{"compound": "Bi₂Hg₃S₂Cl₈", "space_group": "C2/m, #12", "method": "HSEsol", "theoretical least direct gap [eV]": 4.07, "experiment": "optical gap 3.26 eV (at an unstated temperature, by optical measurement)"}
{"compound": "SmScO₃", "space_group": "Pnma, #62", "method": "r2SCAN meta-GGA", "remark": "4f levels left out", "theoretical least direct gap [eV]": 4.98, "experiment": "SmScO3 (Pnma): optical gap 5.55 eV (from extrapolating the direct absorption edge, at an unstated temperature, by spectroscopic ellipsometry, on a film)"}
{"compound": "Ba₂ZnV₂O₈", "space_group": "P2₁/c, #14", "method": "PBE0", "theoretical least direct gap [eV]": 6.04}
{"compound": "seligmannite (PbCuAsS₃)", "system": "on the r2SCAN structure", "method": "HSE06 hybrid DFT", "theoretical least direct gap [eV]": 1.72, "experiment": "band gap 1.33 eV (295 K)"}
{"compound": "HgIn₂S₄ thiospinel", "system": "on the r2SCAN structure", "method": "HISS", "theoretical least direct gap [eV]": 2.23, "experiment": "smallest direct gap 1.75 eV (optical reflection)"}
{"compound": "KIn(TeO3)2", "space_group": "Pnma", "system": "on the r2SCAN structure", "method": "DD-r2SCANH with spin-orbit coupling", "theoretical least direct gap [eV]": 5.24}
{"compound": "Sr2ZnSn2OS6", "space_group": "P-421m", "system": "on the r2SCAN structure", "method": "r2SCAN0", "theoretical least direct gap [eV]": 4.13, "experiment": "band gap 3.52 eV (tetragonal)"}
{"compound": "Bi₄Ge₃O₁₂", "space_group": "I4̄3d, #220", "system": "on the r2SCAN structure", "method": "DD-r2SCANH with spin-orbit coupling", "theoretical least direct gap [eV]": 5.49, "experiment": "band gap 4.1 eV (eulytite, 298 K, approximate value)"}
{"compound": "B2 CsCl", "system": "on the r2SCAN+rVV10 structure", "method": "DD-RSH-CAM with spin-orbit coupling", "theoretical least direct gap [eV]": 8.56, "experiment": "band gap 8.3 eV (CsCl type, mostly low-temperature values)"}
{"compound": "chalcopyrite LiInTe₂", "method": "r2SCANh", "theoretical least direct gap [eV]": 2.44, "experiment": "band gap 1.46 eV (chalcopyrite)"}
{"compound": "BaGa₂Ge₂O₈", "space_group": "P2₁/c, #14", "method": "r2SCANh", "theoretical least direct gap [eV]": 5.09}
{"compound": "smithsonite (ZnCO3)", "space_group": "R-3c", "method": "HSE06 hybrid DFT", "theoretical least direct gap [eV]": 6.81}
{"compound": "K₂Au₂SnS₄", "space_group": "P1̄, #2", "system": "on the r2SCAN+rVV10 structure", "method": "G0W0 from PBE", "theoretical least direct gap [eV]": 3.25}
{"compound": "defect chalcopyrite ZnGa₂S₄", "space_group": "I4̄, #82", "method": "HSE06 hybrid DFT", "theoretical least direct gap [eV]": 3.49}
{"compound": "phenakite-type Li₂MoO₄", "method": "PBE0", "theoretical least direct gap [eV]": 6.95}
{"compound": "K₂FeGe₃Se₈", "space_group": "P2₁, #4", "method": "DFT (PBE)", "theoretical least direct gap [eV]": 0.28, "experiment": "band gap 1.95 eV (monoclinic)"}
{"compound": "Na₂CdSnS₄", "space_group": "C2, #5", "system": "on the r2SCAN+rVV10 structure", "method": "LC-ωPBE", "theoretical least direct gap [eV]": 7.91}
{"compound": "pyrite-type NiSe₂", "space_group": "Pa3̄, #205", "method": "B3LYP", "theoretical least direct gap [eV]": 2.09}
{"compound": "cubic RbBH₄", "space_group": "F4̄3m, #216", "method": "revPBE", "theoretical least direct gap [eV]": 6.08}
{"compound": "Pb₂V₂O₅(SeO₃)₂", "space_group": "P1̄, #2", "method": "r2SCAN0", "theoretical least direct gap [eV]": 4.75}
{"compound": "Ba₃ThSe₇", "space_group": "Imm2, #44", "system": "on the r2SCAN+rVV10 structure", "method": "r2SCAN0", "theoretical least direct gap [eV]": 2.64}
{"compound": "CsAg₅Te₃", "space_group": "P4₂/mnm, #136", "method": "B3LYP", "theoretical least direct gap [eV]": 1.32}
{"compound": "K₃B₆O₁₀Cl", "space_group": "R3m, #160", "system": "on the r2SCAN structure", "method": "G0W0 from PBE", "theoretical least direct gap [eV]": 8.67}
{"compound": "KSb5S8", "space_group": "Pc", "method": "r2SCANh", "theoretical least direct gap [eV]": 2.41, "experiment": "optical gap 1.82 eV (crystalline)"}
{"compound": "benitoite (BaTiSi₃O₉)", "method": "revPBE+D3", "theoretical least direct gap [eV]": 3.27}
{"compound": "perovskite CaSnO₃", "method": "r2SCANh", "theoretical least direct gap [eV]": 4.29}
{"compound": "Ba2ZrS4", "space_group": "I4/mmm", "system": "on the r2SCAN+rVV10 structure", "method": "QSGW", "theoretical least direct gap [eV]": 2.27}
{"compound": "zircon-type YAsO4", "space_group": "I41/amd", "method": "r2SCANh", "theoretical least direct gap [eV]": 5.94}
{"compound": "HfPtSn", "space_group": "F4̄3m, #216", "method": "r2SCAN meta-GGA", "theoretical least direct gap [eV]": 2.18}
{"compound": "K₃CdB₅O₁₀", "space_group": "P2₁/c, #14", "system": "on the r2SCAN structure", "method": "mBJ", "theoretical least direct gap [eV]": 6.78}
{"compound": "Ca₄PrO(BO₃)₃", "space_group": "Cm, #8", "method": "r2SCAN0", "remark": "4f levels left out", "theoretical least direct gap [eV]": 7.17}
{"compound": "CsDyZnTe₃", "space_group": "Cmcm, #63", "method": "r2SCAN+D3", "remark": "4f levels left out", "theoretical least direct gap [eV]": 1.73, "experiment": "band gap 2.12 eV (approximate value)"}